NiAgIn3 [P3m1], (11-20) surface, 7.0 Å film; PBE; average nearest-neighbor distance 2.715 Å; geometric slab thickness excluding atomic radii 5.348 Å; minimum nearest-neighbour distance 2.617 Å
(010) B₂NAs surface [No. 12], 4.0 Å film; r2SCAN; electron work function 4.8 eV
YLuCl6, sheet; HSE03; electron affinity 2.8 eV
(100) ordered Mg₀.₈Zn₀.₂O surface [No. 12], 17.2 Å film; r2SCAN+rVV10; electron affinity 3.9 eV
Sc2InAlO6 [R3], Si substituting for Al, 1 in 4; PBEsol; substitution energy 2.7 eV
HfSiC₂ [No. 160], hafnium-site bismuth (Bi_Hf), under +2.25% of biaxial strain in the (0001) plane (on the ordered crystal's own axes), 1 in 7; r2SCAN; maximum local spin moment 0.071 μ_B
(100) ZrVNi₄ surface [No. 12], 15.5 Å film; LDA; electronic density of states near the Fermi level (within about 0.2 eV) 0.745 states/eV per atom
MgZn₅O₆ [No. 156]; AM05; direction-averaged hole mass mh (harmonic mean) 0.637 mₑ
marcasite FeTe2 [Pnnm], (110) surface, 11.9 Å film; r2SCAN (remark: doubtful); electron work function 5.0 eV
TiV₂MoO₈ [No. 2]; BLYP; net magnetization 0.3 μB/atom
WMoTe4 [P21/m], Sb substituting for Te (site 1 of 4), 6.25% Sb; SCAN; electronic density of states near the Fermi level (within about 0.4 eV) 0.281 states/eV per atom
HfGe2 [Cmcm], (001) surface, 5.6 Å film; PBEsol; average nearest-neighbor distance 2.643 Å; geometric slab thickness excluding atomic radii 3.951 Å; minimum nearest-neighbour distance 2.526 Å
(100) ordered Si₀.₅Ge₀.₅ surface [No. 51], 9.8 Å film, hydrogen-capped; PBE; electron affinity 3.4 eV
RbMnSb [P4/nmm], (100) surface, 9.2 Å film; PBEsol (remark: not the ground state); average nearest-neighbor distance 2.900 Å; geometric slab thickness excluding atomic radii 7.779 Å; minimum nearest-neighbour distance 2.577 Å
B2 AlRu; LDA; cell parameter a 2.956 Å; ρ 8.232 g/cc; average nearest-neighbor distance 2.560 Å; minimum nearest-neighbour distance 2.560 Å; vs expt.: a = 2.992 Å (quoted from Fleischer et al.), density 7.95 g/cm³ (B2)
Ti₂CN [No. 166], under +1.5% of biaxial strain in the (0001) plane ({111} on the underlying cubic axes); LDA; cell parameter a 3.025 Å; unit-cell edge length c 14.52 Å